When Zn2CdMgSi2O8 (C2) is calculated with SCAN (remark: doubtful), the m_h* (harmonic average over directions) is 2.810 m0.
When orthorhombic ZnGeN2 (Pna2_1) (biaxially strained by +2.4% in the (001) plane) is calculated with DFT-PBE, the E_strained − E_unstrained is 14.38 meV per atom and the average in-plane stress (tensile positive) is 7.990 GPa.
We ran DFT (r2SCAN) on BiGa2Se4 (P4/nnc) and found that its cell volume per atom is 28.0 Å³ per atom.
When TiBi2PbO6 (R3) (ε_biax = +2% in the (0001) plane, all other strains zero) is calculated with DFT (LDA), the m_h* (harmonic average over directions) is 1.016 m0.
When MoGePt (I4mm) is calculated with MACE-MPA-0 (machine-learned potential) (remark: doubtful: it relaxed to a cell whose proportions differ from the given one's by over 8%), the cell volume per atom is 15.2 Å³ per atom.
When VNb2TaO10 (Pm) is calculated with DFT (r2SCAN), the ΔE_f is -2.85 eV/atom.
When RuYbBa2O6 (Fm-3m) is calculated with DFT (r2SCAN) (remark: 4f moments left out), the highest spin magnetic moment among all atomic sites is 2.069 μ_B. When RuYbBa2O6 (Fm-3m) is measured, the ordered moment is 2.57 μB (for Ru, 10 K, neutron powder diffraction).
We ran DFT (LDA) on TiS2 (P-3m1) (biaxially strained by +1.5% in the (0001) plane) and found that its lowest ω_opt(Γ) (< 0 if imaginary) is 164.4 cm^-1.
We ran DFT (r2SCAN) on Al2NP (P-4m2) and found that its lowest ω_opt(Γ) (< 0 if imaginary) is 130.3 cm^-1.
When SnVSe4 (P-3m1) is calculated with DFT (LDA), the near-Fermi-level density of states (DOS, window half-width ≈ 0.2 eV) is 0.465 states/eV per atom, the spin polarization around the Fermi energy is 68.65 % and the highest spin magnetic moment among all atomic sites is 1.204 μ_B.
We ran PET-OMat-S (machine-learned potential) on TiNbMo2 (Imm2) and found that its cell volume per atom is 16.5 Å³ per atom.
When CoMnB2 (Pmn2_1) (uniaxially strained by +1.6% along [100]) is calculated with revPBE, the near-Fermi-level density of states (DOS, window half-width ≈ 0.2 eV) is 0.488 states/eV per atom, the spin polarization around the Fermi energy is -50.61 % and the highest spin magnetic moment among all atomic sites is 1.766 μ_B.
When ordered Sn0.75Si0.25O2 (R-3) is calculated with DFT-PBE, the cell volume per atom is 10.4 Å³ per atom.
When W2Mo2S7Se (Cm) is calculated with MACE-MPA-0+D3(BJ) (machine-learned potential), the Voigt–Reuss–Hill shear modulus is 45.79 GPa and the Young's modulus E in the Hill approximation is 113.0 GPa.
When D0a Ni3Ta is calculated with DFT-PBEsol, the distance from nickel to the furthest atom in its first coordination sphere is 2.668 Å.
We ran SevenNet-l3i5 (machine-learned potential) on WFeN2 (P-6m2) and found that its cell volume per atom is 10.0 Å³ per atom.
We ran DFT (r2SCAN) on Co3Fe4 (R3) and found that its magnetic moment is 2.33 μB per atom.
When PbHgCu2Te4 (I-42m) is calculated with DFT (r2SCAN), the cell volume per atom is 31.2 Å³ per atom.
When SnZr2Sr3O9 (P4/mmm) is calculated with TPSS, the calculated E_gap is 2.94 eV.
We ran MACE-MPA-0 (machine-learned potential) on Cd2Li4SiGeO8 (Pm) and found that its ΔE_f is -2.11 eV/atom.
When Se (P3_121) (sheared by +3.6% between the [0001] and [11-20] axes) is calculated with PBE+D3(BJ), the E_strained − E_unstrained is 3.790 meV per atom and the τ is 1.373 GPa.
When Sn2Ga2Ni3 (Cm) is calculated with PW91, the near-Fermi-level density of states (DOS, window half-width ≈ 0.2 eV) is 0.479 states/eV per atom.
We ran DFT-PBEsol on Sc2H3P3O9 (P6_3/m) and found that its calculated E_gap is 4.61 eV.
We ran PBE+rVV10L on cubic HfPbO3 (starting from the Pm-3m structure) and found that its cell volume per atom is 14.2 Å³ per atom. In the lab, HfPbO3 (Pbam) shows a volume of 13.97 Å³/atom (diffraction).
When LaIr3Si2 (P6/mmm) (at 7.5 GPa) is calculated with DFT-PBEsol, the cell volume per atom is 16.0 Å³ per atom.
We ran DFT-PBEsol on Zn2MnLa (P4/mmm) (biaxially strained by -1.5% in the (001) plane) and found that its unit cell dimension a is 3.160 Å, its cell parameter along the c axis is 7.251 Å, its mass density is 7.447 g/cc, its avg. NN distance r_NN is 2.742 Å, its shortest Zn–neighbor distance in the first coordination shell is 2.603 Å and its distance from zinc to the furthest atom in its first coordination sphere is 2.672 Å.
We ran MACE-MPA-0 (machine-learned potential) on Mo3Ta3N4 (P4mm) (sheared by +2.25% between the [001] and [110] axes) and found that its E_strained − E_unstrained is 1.141 meV per atom and its τ is 1.383 GPa.
We ran DFT-PBEsol on NbP (I4_1md) (under 2 GPa pressure) and found that its ΔV/V is -0.954 %.
When half-Heusler TaFeSb (F-43m) is calculated with DFT-PBEsol, the m_h* (harmonic average over directions) is 0.943 m0, the Voigt–Reuss–Hill shear modulus is 96.75 GPa, the Young's modulus E in the Hill approximation is 249.0 GPa, the c11 is 359.4 GPa and the c12 is 112.1 GPa.
When V2TiRuO8 (Cm) is calculated with DFT-PBE, the magnetic moment is 0.02 μB per atom.
We ran SCAN on NbTiGe4 (F222) (under 10 GPa pressure) and found that its near-Fermi-level density of states (DOS, window half-width ≈ 0.2 eV) is 0.283 states/eV per atom.
We ran MS2 on InMgLi2 (Fm-3m) and found that its cell volume per atom is 18.4 Å³ per atom.